DFT results

SnMg4Si3N8 in R3m by PBE (remark: doubtful) -> average ε_∞ 5.414, mean long-wavelength refractive index 2.327
HfSeTe, Nb atom occupying a Hf lattice site in a sheet, doped with 25% niobium by PBEsol -> N(E) within ~0.4 eV of E_F 0.370 states/eV per atom
AuCoSi2 in Pmn2_1 by PBE -> N(E) within ~0.2 eV of E_F 0.373 states/eV per atom
Ir2Si3 in P-3m1, Al atom occupying a Si lattice site (6-fold site), 1/18 substitution by PBE -> N(E) within ~0.4 eV of E_F 0.206 states/eV per atom
Y2Se3 in R-3m, ultrathin sheet, layer number N = 1 by r2SCAN -> E_vac − E_VBM 7.07 eV
CdAl2 in I4/mmm, neutral Cd vacancy defect, supercell size: 27 atoms, chemical potential limit: Cd-rich by PET-MAD-S 1.6 (machine-learned potential) -> energy of formation 0.22 eV
ordered PtGe0.5Si0.5 in Pmma by PET-OMAD-S (machine-learned potential) -> K_0 178 GPa
PtNi3Al4 in Cmmm by PBEsol -> lattice parameter a 5.823 angstrom, length of lattice vector b 11.57 angstrom, lattice parameter c 2.945 angstrom, theoretical density 8.021 g/cm^3, average nearest-neighbor distance 2.504 angstrom, minimum interatomic distance 2.485 angstrom
3R-NbS2 in R3m, ultrathin sheet, thickness of 4 layers by r2SCAN+rVV10 -> electron work function 6.28 eV
ordered AlTe0.5Se0.5 in R3m, ultrathin sheet, thickness of 3 layers by PET-OMAD-S+D3(BJ) (machine-learned potential) -> cleaving energy 0.47 J m⁻²
Ga3In2PAs4(100) in I-4m2, slab thickness = 6.1 Å by PBEsol -> E_vac − E_VBM 4.92 eV
ordered Mg0.75Zn0.25O in R-3m by PBEsol -> lattice parameter a 2.992 angstrom, lattice parameter c 29.22 angstrom, theoretical density 4.449 g/cm^3, average nearest-neighbor distance 2.106 angstrom, minimum interatomic distance 2.095 angstrom
ordered PbS0.8Se0.2(100) in I4/mmm, slab thickness = 8.3 Å by vdW-DF-C09 -> E_vac − E_VBM 4.53 eV
AlGa2In3P6(100) in C2, slab thickness = 12.0 Å by HSE06@PBE -> E_vac − E_VBM 5.79 eV
LiAgS(100) in Cmcm, slab thickness = 4.5 Å by PBE+D3 (remark: doubtful: it includes the strain energy of another functional's geometry) -> surface energy per unit area 0.53 J m⁻²
YCl3 in C2/m by r2SCAN+D3(BJ) -> lattice parameter a 6.853 angstrom, length of lattice vector b 11.82 angstrom, lattice parameter c 6.334 angstrom, theoretical density 2.708 g/cm^3, average nearest-neighbor distance 2.640 angstrom, ∠(a, c) of the conventional cell 111.0 °; vs measured: a = 6.92, b = 11.94, c = 6.44 Å (diffraction, on the paper's own axes), density 2.67 g/cm³
SnMgO2 in Aem2 by HSE06@PBE -> computed smallest direct gap 2.535 eV
RuCo2Hf3B3 in Amm2 by PBEsol -> E_f -0.74 eV atom⁻¹
Ce2TeI2 in R-3m, sheet, 1 layer by LDA (VWN) -> N(E) within ~0.2 eV of E_F 3.400 states/eV per atom, spin polarisation of the electronic states near the Fermi level 83.59 %, largest local magnetic moment (spin contribution) 1.018 μB
β-Ga2O3(100) in C2/m, slab thickness = 11.8 Å by LDA -> surface energy per unit area 0.75 J m⁻²
InGa3Se2S2 in Pm, sheet, 2 layers by PBE+D3(BJ) -> average nearest-neighbor distance 2.421 angstrom, distance between the outermost atomic planes 13.26 angstrom, mean interlayer d-spacing 7.991 angstrom
TiZrSr2O6 in Fm-3m by PBE -> frequency of the highest optical mode at Γ in the computed cell 814.4 cm⁻¹
rutile SnO2 in P42/mnm, (001) surface, 4.8 Å film by PBEsol -> electron affinity 5.71 eV; vs measured: SnO2 (P42/mnm): electron affinity 4.5 eV
Mo3Si5C8 in P3m1, N atom occupying a C lattice site (site 4 of 8), doped with 4.17% nitrogen by r2SCAN -> lattice parameter a 3.086 angstrom, lattice parameter c 21.82 angstrom, mean dopant-site bond length (CN = 4) 1.939 angstrom, volumetric strain based on volume per atom -0.585 %
Hg2Y2Cs2SeS5 in Amm2 by WC (remark: doubtful: it includes the strain energy of another functional's geometry) -> energy relative to the composition-weighted average of CsYHgSe3 and CsYHgS3 in their Cmcm forms 4.111 meV per atom
Cs2PtCl5F in I4mm by r2SCAN (remark: doubtful) -> m_h* (harmonic average over directions) 3.553 mₑ
NiFe4 in I4/mmm by revPBE -> computed band gap E_g 0.00 eV
CuPt-ordered Ga2AsSb in R3m, P substituting for As, 1 in 7 by PBEsol -> energy of substitution 0.00 eV
In2AlP2Sb in I4mm, (100) surface, 3.7 Å film by PBE (remark: doubtful) -> N(E) within ~0.2 eV of E_F 0.333 states/eV per atom
vacancy-ordered double perovskite Cs2TeCl6 in Fm-3m, (111) surface, 12.5 Å film by PBE -> surface energy per unit area 0.05 J m⁻²
MoSeTe in P-6m2, Cr substituting for Mo (next to 3 Se and 3 Te), 25% Cr by HSE03 (remark: doubtful) -> computed HOMO-LUMO energy gap ΔE_HL 0.162 eV
Zn3MgS2Se2(11-20) in P3m1, slab thickness = 6.0 Å by r2SCAN -> computed band gap E_g 2.90 eV